Calculated properties

| formula | space group | system | functional | remark | result | experiment |
|---|---|---|---|---|---|---|
| Si: the Si(001) surface with 1 N and 3 O added, structure 7838c1 | - | - | DFT (r2SCAN) | - | energy relative to the initial configuration -0.71 eV | - |
| rhombohedral BaPb(BO3)2 | R-3 | - | HSE06+D3 | - | calculated lowest direct bandgap 4.38 eV; mass density 5.76 g cm⁻³; decomposition energy (negative if stable) 4 meV/atom | - |
| CsZr2AsTe2 | P-3m1 | - | DFT (r2SCAN) | - | mass density 6.10 g cm⁻³; decomposition energy (negative if stable) 26 meV/atom; cohesive energy 4.48 eV atom⁻¹; DOS(EF) 0.31 per eV per atom | - |
| tetragonal lithium silver oxide (LiAgO) | I4/mmm | - | DFT (r2SCAN) | - | mass density 5.49 g cm⁻³; decomposition energy (negative if stable) -6 meV/atom; cohesive energy 3.55 eV atom⁻¹ | - |
| BN: monolayer hexagonal BN with 3 C added and 2 N removed, structure 8a2b4e | - | - | Our DFT code (PBEsol) | - | energy relative to the initial configuration -0.04 eV | - |
| orthorhombic rhodium tantalum oxide (RhTaO4) | Cmmm | - | DFT (r2SCAN) | - | V/N 11.2 Å3/atom | - |
| 4H-SiC sample with 10^20.3 aluminum impurity atoms per cubic centimeter, grown at an anion share of 1 and a temperature of 2100 °C | - | - | VASP (PBEsol) | in holes, at the solubility limit | doping limit in cm⁻³ (log10) 20.62 | - |
| orthorhombic LiAl3B2O8 | Pmc21 | - | DFT (r2SCAN) | - | V/N 8.1 Å3/atom | - |
| cubic nickel copper antimonide (Ni2CuSb) | Fm-3m | - | DFT (r2SCAN) | - | V/N 13.0 Å3/atom | - |
| hexagonal Cu6ZnSn intermetallic | P-6m2 | - | DFT (r2SCAN) | - | mass density 9.05 g cm⁻³; decomposition energy (negative if stable) 38 meV/atom; cohesive energy 3.50 eV atom⁻¹; DOS(EF) 0.33 per eV per atom | - |
| dilute solid solution of antimony in copper held at 350 °C and −1.5 GPa | - | - | Our DFT code (LDA) | positive pressure is hydrostatic tension | binding energy between a solute atom and a vacancy 0.608 eV; solute–vacancy exchange barrier 0.494 eV; Ea for solute diffusion 1.73 eV; log₁₀ D_solute (cm²/s) -16.04 | - |
| BaCaSiO4 | Pnma | - | r2SCAN+U, at the ground state's structure | - | estimated depth of the Eu²⁺ 5d level below the conduction band minimum 0.25 eV | - |
| SnSe, doped with 10^19.58 cm⁻³ Na, grown at 400 °C with anion share 1 | - | - | VASP (PBEsol with hybrid band edges) | - | log₁₀ of the free-hole density nh in cm⁻³ 19.58; log10 of the number of compensating elementary charges per cm³ 14.5; log10 dopant solubility [cm^-3] 19.78; dopant supersaturation -0.0624 eV | - |
| rhombohedral Sr2CuO2Br | R-3m | - | r2SCAN+rVV10 | - | mass density 4.43 g cm⁻³; cohesive energy 4.83 eV atom⁻¹ | - |
| H2O/NaF(001) adsorption system at a substrate strain of −2% | - | - | VASP (PBE-D3) | - | BE 0.378 eV | - |
| tetragonal cesium indium oxide (CsInO2) | I-42d | - | DD-r2SCANH with spin-orbit coupling | - | lowest direct band-to-band transition energy minus band gap in DD-r2SCANH 0.00 eV | - |
| C15 HfW2(210) surface | Fd-3m | - | DFT (r2SCAN) | - | surface energy γ 3.42 J/m2 | - |
| AlGaN of 85% aluminum composition grown at 1300 °C and Δμ(N) = −1 eV with 10^17.5 silicon atoms per cm³ | - | - | Our DFT code (r2SCAN, Freysoldt) | - | log₁₀ of the free-electron density ne in cm⁻³ 17.29; base-10 logarithm of the number of fixed negative charges per cubic centimeter 16.7; thermodynamic supersaturation of the donor impurity -0.396 eV | - |
| orthorhombic Mo3O2S7(100) surface | Amm2 | - | r2SCAN+D4 | - | surface energy γ 0.09 J/m2 | - |
| hexagonal thorium ruthenium silicide (ThRu3Si2) | P6/mmm | - | r2SCAN+rVV10 | - | magnetic moment per atom 0.00 μB per atom | - |
| CFBr2(CH3) system under study | - | - | r2SCAN-D4 | - | lattice energy 47.1 kJ/mol; molar volume V/n 76.9 cm³/mol | - |
| trigonal radium barium oxide (RaBaO2) | P-3m1 | - | DFT (LDA) | - | ΔHf -2.70 eV atom⁻¹ | - |
| rhombohedral Nb2CN | R-3m | - | DFT-PBE | - | magnetic moment per atom 0.00 μB per atom | - |
| tetragonal barium zirconium nitride (BaZrN2) | P4/nmm | - | r2SCAN+rVV10 | - | calculated lowest direct bandgap 1.43 eV | smallest direct gap 1.99 eV (298 K, diffuse reflectance) |
| triclinic RbVO2(IO3)2 | P-1 | - | DFT (r2SCAN) | - | electronic contribution to the dielectric constant from r2SCAN 3.51 | - |
| Pb2OS | C2/m | - | r2SCAN+rVV10 | - | V/N 24.0 Å3/atom | - |
| tetragonal calcium uranium cobalt silicide (CaUCoSi6) | P4mm | (101) slab | DFT (r2SCAN) | - | surface energy γ 1.23 J/m2 | - |
| tetragonal thorium ruthenium germanide (ThRu2Ge2) | I4/mmm | - | DFT (r2SCAN) | - | ΔHf -0.74 eV atom⁻¹ | - |
| CuGaO2:Mg ([Mg] = 10^19.7 cm⁻³, growth temperature 650 °C, anion share 0.55, Cu share 1) | - | - | HSE06 defect energies in mass-action equilibrium | - | log₁₀ of the free-hole density nh in cm⁻³ 17.37 | - |
| orthorhombic NbO2Br (niobium dioxide bromide) | Pbcm | - | hybrid DFT (HSE06) | - | calculated bandgap 2.69 eV | - |
| monoclinic Ta2SiO7(20-1) surface | C2 | atoms: as cut | r2SCAN+rVV10 | - | E_vac − E_VBM (semilocal DFT) 7.20 eV; semilocal electron affinity χ = E_vac − EC 3.66 eV | - |
| monoclinic lithium magnesium fluoride (Li2Mg3F8) | C2/m | - | DFT (r2SCAN) | - | ΔHf -3.60 eV atom⁻¹ | - |